Simulation summary

Calculations on a (100)-oriented surface of monoclinic Ag2CeO3 (space group C2/m) with r²SCAN yield an ionisation energy of 5.16 eV.
Calculations on a (110)-oriented surface of monoclinic Li6O48Sb17Ta (space group C2/m) with r²SCAN (remark: may be polar) yield a surface formation energy of 1.64 J m-2.
With r²SCAN, we obtain for trigonal CPt2Ti2 (space group P-3m1) a formation enthalpy of -0.83 eV atom⁻¹.
Calculations on a (10-1)-oriented surface of monoclinic AgNaO4Sc2 (space group P2/m) with band alignment (HSE06, as a correction to r²SCAN+rVV10) (remark: from the mean of two faces 0.7 eV apart) yield a HSE06 limiting barrier height for carriers from InP of -0.50 eV, an Ev(InP) − Ev (HSE06, lowest-energy facet) of -0.50 eV and a HSE06 conduction band offset relative to InP for the most stable surface of 2.78 eV.
Calculations on a neutral v_Cd center in tetragonal Cd3Mg2S4Te (space group I-4m2) with r²SCAN+rVV10 (remark: unsure) yield a change in total supercell magnetisation on introducing a vacancy of 0.00 Bohr magnetons.
Calculations on orthorhombic Rb2S4SeThZn2 (space group Cmc21) with HSE yield a calculated electronic band gap of 2.63 eV.
With r²SCAN, we obtain for tetragonal InNbReTa (space group P4/nmm) a formation enthalpy of -0.17 eV atom⁻¹.
With DD-r²SCANH with spin-orbit coupling, we obtain for hexagonal YGaO3 (space group P63cm) a DD-r²SCANH direct–fundamental gap difference Eg,dir − Eg of 0.03 eV.
With r²SCAN, we obtain for tetragonal BiGeHf (space group P4/nmm) a cell volume per atom of 21.9 Å3/atom.
With r²SCAN+rVV10, we obtain for orthorhombic Se2Si (space group Fdd2) a calculated Eg^dir of 2.69 eV.
Calculations on orthorhombic BaSc8Sn2Te8 (space group Pmma) with r²SCAN yield a B0 of 46 GPa.
Calculations on TaMoO4 (space group Cmmm) with r²SCAN+U yield a ρ of 7.87 g/cm3 and an energy above the lowest-energy combination of other phases of 30 meV atom⁻¹.
With G₀W₀@r²SCAN (with r²SCAN's spin-orbit coupling added), we obtain for Li2Sn3O7 (space group P-1) a calculated min. direct gap (G0W0, incl. SOC) of 4.75 eV and a calculated G0W0+SOC direct–fundamental gap difference of 0.08 eV.
Measurements on Gd3Ga5O12 (Ia-3d) find a volume of 11.87 Å³/atom (diffraction). Calculations on Gd3Ga5O12 (space group Ia-3d) with r²SCAN yield a cell volume per atom of 11.8 Å3/atom.
Calculations on monoclinic S2Sb (space group C2/m) with HSE yield a calculated electronic band gap of 1.71 eV.
With r²SCAN, we obtain for orthorhombic AlHf4N2 (space group Cmcm) a surface energy of the most stable facet and termination of 1.76 J m-2 and a work function ϕ of the energetically favoured termination of the easiest-to-form crystal face of 3.77 eV.